DFT results

DFT (PBEsol) gives rhombohedral Ga1 In1 O3 (space group R-3) (ε_[11-20] = -4.5%, uniaxial) a theoretical bandgap energy of 1.43 eV. In the lab, unstrained Ga1 In1 O3 (β-Ga2O3 type, C2/m) shows a band gap of 3.3 eV (approximate). LDA (VWN) gives AgInClBr (space group Amm2) (-1.5% uniaxial strain along [100], other dimensions held) a theoretical bandgap energy of 0.86 eV. HSE06 hybrid DFT predicts that ZrSi2O6 (space group C222) has a theoretical bandgap energy of 6.74 eV. DFT-LDA gives tetragonal Ba2 Fe1 Mn1 O6 (space group P4/mmm) a theoretical bandgap energy of 0.00 eV. SCAN predicts that rhombohedral Ge3 Ru4 Si1 (space group R3) has a theoretical bandgap energy of 0.24 eV. revPBE predicts that orthorhombic Ga1 In2 N3 (space group Imm2) has a theoretical bandgap energy of 0.00 eV. DFT (PBE) predicts that orthorhombic Nb1 O6 Pb2 Sc1 (space group Amm2) has a theoretical bandgap energy of 2.87 eV. In experiments on Nb1 O6 Pb2 Sc1 (alloy, Pm-3m), the band gap is 3.2 eV (optical absorption edge). HSEsol gives monoclinic S3 Sb4 Te3 (space group C2/m) (remark: doubtful: the step to a band edge, which was taken from another method's bands, may not hold here) a theoretical bandgap energy of 0.00 eV. DFT (PBE) gives orthorhombic Mo1 N2 Zr1 (space group Pnnm) a theoretical bandgap energy of 0.00 eV. mBJ predicts that trigonal Mg2 S1 Se1 (space group P3m1) has a theoretical bandgap energy of 4.19 eV. AM05 predicts that tetragonal Cd2 S3 Zn1 (space group I-4m2) (-3% equibiaxial strain in (001)) has a theoretical bandgap energy of 1.43 eV. DFT (PBEsol) gives monoclinic La1 O3 Sc1 (space group P2/m) a theoretical bandgap energy of 2.78 eV. As measured, La1 O3 Sc1 (Pnma) has a band gap of 6.0 eV (onset of optical conductivity). GW (G0W0 from PBE) predicts that 2H-SnS2 (space group P-3m1) (P = 1.5 GPa) has a theoretical bandgap energy of 1.83 eV. In the lab, SnS2 (P-3m1) shows a band gap of 2.21 eV (single crystal, grown by chemical vapor transport). r2SCAN meta-GGA gives Sc3InN4 (space group Pm-3m) (on the lattice of Sc3TiN4) a theoretical bandgap energy of 0.59 eV. HSE06 hybrid DFT predicts that tetragonal Cl6 Cs2 Ge1 Sn1 (space group P4/mmm) (P = 8 GPa) has a theoretical bandgap energy of 0.00 eV. DFT (PBEsol) gives B1 LiF a theoretical bandgap energy of 8.69 eV. In the lab, it shows a band gap of 13.6 eV (direct). HSEsol predicts that tetragonal Cd1 N2 Sn1 (space group P-4m2) (fixed ZnSnN2 cell) has a theoretical bandgap energy of 0.63 eV. DFT (PBE) gives monoclinic Ge1 O8 Ti2 Zr1 (space group P2) (uniaxial ε_[010] = +3%, ε_⊥ = 0) a theoretical bandgap energy of 2.59 eV. WC predicts that tetragonal Co1 Cu1 La2 Sb4 (space group P-4m2) (-0.75% equibiaxial strain in (001)) has a theoretical bandgap energy of 0.00 eV. DFT-LDA predicts that cubic Mn4 Ni3 Pd1 (space group Im-3m) ((111) in-plane biaxial strain of +3%, no out-of-plane cell relaxation) has a theoretical bandgap energy of 0.00 eV. DFT-LDA gives hexagonal Hf1 S2 (space group P63mc) a theoretical bandgap energy of 0.95 eV. In the lab, Hf1 S2 (phase not stated) shows a band gap of 2.0 eV (bulk). HSE06 hybrid DFT predicts that tetragonal Hf2 O8 Ti1 Zr1 (space group I-4) (-2.4% equibiaxial strain in (100)) has a theoretical bandgap energy of 5.09 eV. MS2 predicts that GaTe (space group R3m) has a theoretical bandgap energy of 0.28 eV. When GaTe (layered, C2/m) is measured, the band gap is 1.8 eV (0 K). HSE06 hybrid DFT gives rhombohedral S3 Se2 Zn5 (space group R3m) (P = 1 GPa) a theoretical bandgap energy of 2.80 eV. WC gives rhombohedral Cs1 Li1 Nb2 O6 (space group R3) a theoretical bandgap energy of 3.93 eV. HSE03 predicts that orthorhombic Mg7 O8 Zn1 (space group Cmmm) has a theoretical bandgap energy of 5.53 eV. DFT (PBEsol) predicts that a two-dimensional crystal of Ge1 S4 Sb2 (fixed GeSb2Se4 cell) has a theoretical bandgap energy of 0.00 eV. r2SCAN+rVV10 gives ilmenite-type KSbO3 a theoretical bandgap energy of 3.50 eV. DFT (PBE) predicts that rhombohedral Cd1 In1 O4 Sc1 (space group R3m) has a theoretical bandgap energy of 1.24 eV. PBEsol0 gives zinc-blende CdS (space group F-43m) ((111) in-plane biaxial strain of +1.5%, no out-of-plane cell relaxation) a theoretical bandgap energy of 2.57 eV. When unstrained CdS (sphalerite, F-43m) is measured, the band gap is 2.42 eV (298 K). PBE0@PBE predicts that rhombohedral Li2 O6 Sb1 Ta1 (space group R3) has a theoretical bandgap energy of 5.50 eV. vdW-DF-C09 gives orthorhombic Au1 In8 Pd1 (space group C222) a theoretical bandgap energy of 0.00 eV.